First-principles data

crystal  space group  system  functional  remark  theoretical energy gap [eV]  lab value
Ni2FeMn(110) surface  Pmmm, #47  4.2 Å slab  optB88-vdW  -  0.00  -
SrB6 (strontium hexaboride)  Pm-3m, #221  (110) surface plane, 14.8 Å slab  HSE03  -  0.00  bulk SrB6 (cubic hexaboride, Pm-3m): band gap 1.15 eV (single crystal, ARPES)
KLaTiO4  P4/nmm  (100) surface, 9.5 Å film  HSE06 hybrid DFT  -  4.18  bulk KLaTiO4 (P4/nmm): band gap 4.09 eV (powder)
GaAl3P4  P-43m, #215  -  DFT-LDA  -  1.53  -
α-lead(II) fluoride(001) surface  Pnma, #62  7.8 Å slab  DFT (PBE)  -  4.42  bulk PbF2 (CaF2 type, Fm-3m): band gap 5.0 eV (approximate)
Sb2InP3(11-20) surface  P-6m2, #187  4.6 Å slab  DFT (PBEsol)  -  0.00  -
Sn3S2Se4  C2/m  sheet, 2 layers  DFT (PBE)  -  0.70  -
Zn4CaSrP4  C2/m, #12  -  HSE06@PBE  -  1.56  -
AlGa3In3YN8  Pm, #6  -  DFT-LDA  -  0.80  -
W2S3Se  Pm, #6  2D form, 1-layer slab  HSE06@PBE  -  2.30  -
BiY3O4SeS  Amm2, #38  -  DFT (PBEsol)  -  1.97  -
Na5Cl3I2(100) surface  C2/m, #12  6.1 Å slab  HSE06@PBE  -  4.04  -
GaIn3Se3S  Pm, #6  2D form, 2L  HSE06@PBE  -  1.74  -
3C-SiC  F-43m  -  HSE06@PBE  -  2.30  band gap 2.36 eV (3C, approximate)
wurtzite boron nitride(10-10) surface  -  8.8 Å slab  DFT (PBEsol)  -  3.69  bulk BN (hexagonal, P63/mmc): band gap 6.4 eV (approximate)
WMo3S8  -  2D form  HSE06 hybrid DFT  -  2.31  -
CdGeI4  Pm  sheet, 2 layers  HSE06@PBE  doubtful: the step to a band edge, which was taken from another method's bands, may not hold here  2.65  -
theta-aluminum oxide(001) surface  -  5.5 Å slab  DFT-LDA  -  2.84  bulk Al2O3 (θ, C2/m): band gap 7.4 eV
InN (indium(III) nitride)  -  film with its surfaces parallel to the (11-20) planes, thickness ~7 Å, Ga replacing the outermost In atoms  r2SCAN meta-GGA  -  1.21  -
Al2InGaO6  P-3m1  -  DFT-LDA  -  2.83  -
Pr (praseodymium)  P6_3/mmc, #194  -  DFT (PBEsol)  -  0.00  Pr (phase not stated): band gap 0 eV (metallic, no gap)
AlGaSbAs  I2_12_12_1, #24  -  DFT (PBEsol)  -  0.65  -
NaKH2(110) surface  P4/mmm, #123  15.4 Å slab  HSE06 hybrid DFT  -  3.67  -
Sn2SeTe(11-20) surface  R-3m, #166  8.7 Å slab  DFT-LDA  -  0.53  -
layered LiTiO2  R-3m  (11-20) surface, 5.8 Å film  DFT-LDA  -  0.00  -
InScYN3  P3m1, #156  -  DFT (PBE)  -  1.14  -
Ta2Ag3NaSb2O12  R3, #146  -  mBJ  -  1.98  -
SnGePCl  Pmn2_1, #31  2D form, 1-layer slab  rev-vdW-DF2  -  1.12  -
MoNbS4  Pmn2_1, #31  -  GFN1-xTB (tight binding)  -  0.00  -
stishovite (SiO2)  P42/mnm  -  HSEsol  -  7.23  optical gap 8.75 eV (single crystal, 290 K, optical absorption threshold)
Al2YN3(10-10) surface  P-3m1, #164  10.8 Å slab  BLYP  -  0.00  -
wurtzite gallium(III) phosphide(11-20) surface  P6_3mc, #186  3.8 Å slab  GLLB-SC  -  3.42  GaP (P63mc): band gap 2.19 eV (nanostructure, film, 10 K, photoluminescence excitation)